Calculated properties

Be6CdHgSe8 [F-43m] | r2SCAN | direction-averaged hole mass mh (harmonic mean) 0.385 m_0 | median optical transition energy 6.388 eV
Cr5B3 [I4/mcm], +0.75% biaxial strain in the (001) plane | LDA | DOS within ~0.4 eV of EF 0.826 states/eV per atom
LaY2RhPd2Al3 [Amm2], ε_[001] = -3%, uniaxial | WC | DOS within ~0.2 eV of EF 0.641 states/eV per atom
YNi2C2 [Fddd] | HSE06 | DOS within ~0.2 eV of EF 0.334 states/eV per atom
Mg6SnO8 [Fm-3m], (001) in-plane biaxial strain of -1.5% | PBEsol | calculated bandgap energy 3.8 eV
AgBC4N4 [P-43m] | PBEsol | calculated bandgap energy 4.2 eV
In4C3 [R-3m] | HSE12 | calculated bandgap energy 0.0 eV
Lu2TeS [P6_3/mmc] | PET-OMat-S (machine-learned potential) | E_f -1.6 eV/atom
Mg2SnGeO6 [C2/m] | PBEsol | volume 10 Å3/atom
Co3Pd [Pmmn] | SevenNet-l3i5 (machine-learned potential) | E_f 0.1 eV/atom
CaLaSe2 [P4/mmm], +1.5% biaxial strain in the (001) plane, other dimensions held | r2SCAN | DOS within ~0.2 eV of EF 0.368 states/eV per atom | avg. Fermi velocity vF 6.697 10⁵ m/s | total energy per atom referenced to zero strain 6.293 meV/atom | mean in-plane stress σ∥ (positive = tensile) 2.317 GPa
Rb2CuPo2 [Ibam], (001) in-plane biaxial strain of +1.5% | r2SCAN | a 7.731 Å | unit-cell parameter b 15.12 Å | c 7.057 Å | ρ_calc 5.252 g/cm^3 | average nearest-neighbor distance ⟨dNN⟩ 3.099 Å | shortest Po–neighbor distance in the first coordination shell 2.716 Å
FeRh4AuGa2 [P4/mmm], (001) in-plane biaxial strain of +1.5% | PBEsol | calculated bandgap energy 0.0 eV
Rh3Zn2Sb [P-3m1], ε_[11-20] = -2.4%, uniaxial | r2SCAN | a 4.397 Å | c 5.345 Å | ρ_calc 10.69 g/cm^3 | average nearest-neighbor distance ⟨dNN⟩ 2.596 Å | shortest Sb–neighbor distance in the first coordination shell 2.640 Å | longest Sb–neighbour distance in the first coordination sphere 2.672 Å
L12 Pd3Sn [Pm-3m] | LDA | volume 15 Å3/atom; vs experimental value: volume 15.71 Å³/atom (diffraction)
Hg2Mg4S2Te3Se [Cm] | PET-OMat-S+D3(BJ) (machine-learned potential) (remark: without LO-TO splitting) | highest Γ-point phonon frequency 357 1/cm
Ag2InSbSe4 [Fmmm] | r2SCAN | volume 23 Å3/atom
Sb4N6Se [Pnnm], under 2 GPa pressure | r2SCAN | volume 15 Å3/atom
Mg2HgS2Te [Imm2] | MACE-MPA-0 (machine-learned potential) | G_Hill 14.32 GPa | E_VRH 38.58 GPa | Poisson's ratio (Voigt–Reuss–Hill average) 0.347 | longitudinal sound velocity vl (polycrystalline) 3.731 km/s | speed of sound (shear waves, polycrystal) 1.804 km/s | Debye temperature ΘD from the average sound velocity 199.4 K
Cd7S5SeTe [R3m], under 1.5 GPa pressure | PBEsol | calculated bandgap energy 0.0 eV
SiH3BrClF [Pnma] | rVV10 | volume 17 Å3/atom
wurtzite MgSe [P63mc], -0.75% uniaxial strain along [11-20] | PBEsol | average electron effective mass 0.19 m_0
CdScRhPt [F-43m] | r2SCAN | calculated bandgap energy 0.0 eV
Zr2Hf2Ge3 [C2/m] | PET-OMAD-S (machine-learned potential) | E_f -0.5 eV/atom